Simulation summary

Compound  Space group  Case  Functional  Remark  Result  experiment
CaRuSi₂  No. 11  -  r2SCAN  -  V/N 18 Å³ per atom  -
ClLaTe  No. 129  -  strained cells' stresses (r2SCAN+rVV10)  -  longitudinal elastic constant cl (input to AMSET) 104 GPa  -
γ-Ga  Cmcm  (111) surface  r2SCAN  -  γ_surf 0.6 J/m2  Ga (Cmce): mean surface energy 0.77 J/m² (293 K)
FeO₆V₂  No. 15  -  r2SCAN+U  -  computed Kane energy parameter of the lowest vertical band-to-band transition 0.00 eV; computed optical absorption edge minus bandgap 0.06 eV; birefringence at 589 nm 0.338; index of refraction at 589 nm 2.43  -
GeSiTe₃  No. 162  -  HSE06  -  computed energy gap 0.0 eV  -
SnTe  No. 62  -  r2SCAN+rVV10  -  density 6.35 g cm⁻³; energy above the convex hull of competing phases 13 meV atom⁻¹; cohesive energy 3.26 eV per atom  SnTe (Fm-3m): cohesive energy 568 kJ/mol (heats of formation); SnTe (NaCl structure, Fm-3m): density 6.51 g/cm³
MgO₅Zn₄  No. 36  -  r2SCAN  -  max. k_t² 9.8 %; maximum longitudinal piezoelectric strain coefficient 12.8 pC/N; maximum longitudinal piezoelectric stress coefficient 1.32 C/m²; highest e31,f of a substrate-clamped film 1.33 C/m²; highest longitudinal piezoelectric g constant 124.6 mV m/N; (e31,f²/ε)_max 20.6 GPa  -
AuI  P42/ncm  -  r2SCAN+rVV10  -  bulk modulus K 18 GPa  bulk modulus 18.1 GPa (295 K, synchrotron powder XRD in a diamond-anvil cell to 3.3 GPa)
SrIn2As2  R-3m  -  TASK  -  computed energy gap 0.4 eV  -
In₂Mg₃S₆  No. 146  -  r2SCAN+rVV10 with the gap of HSE06, with independent particles  -  largest principal refractive index at 1550 nm 2.16  -
In₂PuSb  No. 123  -  r2SCAN  -  magnetization M 0.0 Bohr magnetons per atom  -
GaHo₄Se₃  No. 139  -  r2SCAN+rVV10, for the best-conducting or the mean polarisation  above a zero of ε1 at 0.93 eV that is too damped to count  lowest plasmon resonance energy (max-conductivity or avg. polarization) 15.49 eV  -
PbCu2SiS4  P3221  -  HSE06+D3  -  computed minimum direct band gap 2.47 eV; density 5.29 g cm⁻³; energy above the convex hull of competing phases -4 meV atom⁻¹  PbCu2SiS4 (α, trigonal): density 5.0664 g/cm³ (calculated from X-ray cell)
Au₂Ca₃Ge₃  No. 63  -  r2SCAN  -  shear modulus of elasticity 39 GPa; elastic modulus 95 GPa  -
CaMnSe₂  No. 115  -  r2SCAN  -  magnetization M 0.0 Bohr magnetons per atom  -
Ni₃RhZr₄  No. 25  -  r2SCAN  -  bulk modulus K 152 GPa  -